First-principles data

| Crystal | Space group | Theory | Remark | Result | measured |
|---|---|---|---|---|---|
| Cl<sub>8</sub>Mn<sub>3</sub> | No. 3 | r2SCAN+rVV10 | or more | electron mass in the heaviest direction 50 mₑ; hole mass in the heaviest direction 50 mₑ | - |
| ScZn<sub>2</sub> | No. 74 | r2SCAN | - | density 5.68 g/cm³; cohesive energy 2.73 eV/atom; states at Fermi level 0.491 per eV per atom | - |
| HfSi (hafnium monosilicide) | No. 63 | r2SCAN | - | volume 16.9 Å³ per atom | HfSi (Pnma): volume = 16.97 Å³/atom (diffraction) |
| Cs2Pd3S4 | Fmmm | r2SCAN | - | density 4.87 g/cm³; energy above competing phases -97 meV/atom; cohesive energy 3.73 eV/atom | Cs2Pd3S4 (C2/m): density = 5.07 g/cm³ (X-ray) |
| InPb<sub>3</sub>Te<sub>4</sub> | No. 166 | r2SCAN+rVV10 | - | density 7.86 g/cm³; cohesive energy 3.18 eV/atom; states at Fermi level 0.373 per eV per atom | - |
| Li<sub>5</sub>RhRuSi<sub>3</sub> | No. 119 | PBE | - | density 3.35 g/cm³; energy above competing phases 105 meV/atom; cohesive energy 3.77 eV/atom; states at Fermi level 0.27 per eV per atom | - |
| B<sub>2</sub>CaMg<sub>7</sub> | No. 156 | r2SCAN | - | formation energy -0.04 eV per atom | - |
| I<sub>6</sub>PtTl<sub>2</sub> | No. 225 | r2SCAN | - | volume 38.3 Å³ per atom | - |
| CsKI2F4 | C2/m | r2SCAN+rVV10 | - | formation energy -2.02 eV per atom | - |
| Li<sub>4</sub>LuO<sub>6</sub>Ta | No. 44 | HSE06 | - | volume 10.7 Å³ per atom | - |
| Cl<sub>2</sub>Hf<sub>3</sub>N<sub>2</sub> | No. 160 | r2SCAN+rVV10 | - | volume 15.3 Å³ per atom | - |
| Cs<sub>2</sub>O<sub>6</sub>PaTa | No. 225 | HSE06 | - | calculated band gap 4.44 eV | - |